Simulation summary

Task: estimate the r2SCAN+U result for Zn2FeO3 (Imm2).
Answer: formation energy -1.58 eV per atom

Q: What does r²SCAN give for Na2HgSnS4 (I-4)?
A: The net magnetic moment is 0.00 μB per atom.

Task: estimate the GGA-PBE result for CsAsF6 (R-3m).
Answer: formation energy -2.45 eV per atom

Task: estimate the GGA-PBE result for Mn2VGa (Fm-3m).
Answer: volume 12.3 Å³ per atom
In experiments on it, the volume is 14.15 Å³/atom (diffraction).

Q: What does r²SCAN give for BiFeO3 (P2/c)?
A: The volume is 17.0 Å³ per atom.
Measurements on BiFeO3 (R3c) find a volume of 12.36 Å³/atom (296 K, diffraction).

Q: What does r2SCAN+rVV10 give for Mg5(OH)10·18H2O (P1)?
A: The formation energy is -1.31 eV per atom.

Task: estimate the the filling of voids (a learned potential's choice of filling) result for KFe4Pa3O12 (Amm2) (element: K).
Answer: K atoms taken up per formula unit 1

Task: estimate the r²SCAN result for Y2GaAs (Cmcm).
Answer: density 5.46 g/cm³, energy above competing phases 15 meV/atom, cohesive energy 4.76 eV/atom and states at Fermi level 0.38 per eV per atom

Q: What does r²SCAN give for SrSiOS2 (Cm)?
A: The formation energy is -2.13 eV per atom.

Task: estimate the r²SCAN result for Zr4Fe4Si7 (I4/mmm).
Answer: theoretical band gap 0.00 eV

Q: What does r2SCAN+rVV10 give for Lu3SeSF5 (P6_3mc)?
A: The net magnetic moment is 0.00 μB per atom.

Q: What does r2SCAN+U+rVV10 give for Rb2MnTiCl6 (C2/m)?
A: The volume is 26.1 Å³ per atom.